Simulation summary

We ran DFT (r2SCAN) on As2CoU in P4/nmm (remark: the magnetic order is undecided) and found that its net magnetic moment is 0.14 μB/atom. Experiment gives it a saturation moment per atom of 0.45 μB.
We ran G₀W₀@r2SCAN on ScSbS3 in P21/m and found that its calculated band gap by G0W0 is 1.70 eV.
When GaLiSe4Sn in I-4 is calculated with r2SCAN+rVV10, the shear modulus is 16 GPa and the Young's modulus is 40 GPa.
When Sn3Y in Cmcm is calculated with DFT (r2SCAN), the density is 6.90 g/cm³, the energy above competing phases is 4 meV/atom, the cohesive energy is 3.95 eV/atom and the states at Fermi level is 0.33 per eV per atom.
When C25Hf5NZr20 in I4 (spin-restricted) is calculated with DFT (r2SCAN), the volume is 12.9 Å³/atom.
We ran DFT (r2SCAN) on a (010)-oriented Ag2CdSSe3Sn surface in Cm (remark: on (010), next to Cd and Se) and found that its barrier to splitting adsorbed H2 in r2SCAN is 0.97 eV, its barrier to splitting gaseous H2 in r2SCAN is 0.888 eV and its transition-state energy for splitting H2 in r2SCAN is 0.89 eV.
When CHf2N in R-3m is calculated with OFR2, the calculated band gap is 0.00 eV.
We ran DFT (r2SCAN) on Ca3N3Ni4Si4 in I4/mmm and found that its energy of the cheapest swap of two unlike atoms is 2.72 eV.
We ran r2SCAN+rVV10 on a (0001)-oriented HfSn6Te8 surface in R-3 and found that its surface energy is 0.15 J/m2.
When the (100) surface of SrPdIn in Pnma is calculated with r2SCAN+rVV10, the work function is 2.52 eV.
When pre-perovskite PbTiO3 in I4/m is calculated with DD-r2SCANH with spin-orbit coupling, the calculated band gap is 3.99 eV.
When a (111)-oriented CuGaPt6 surface in Fm-3m is calculated with RPA, on RPBE's structures, the adsorption energy of CO in the RPA is -1.43 eV.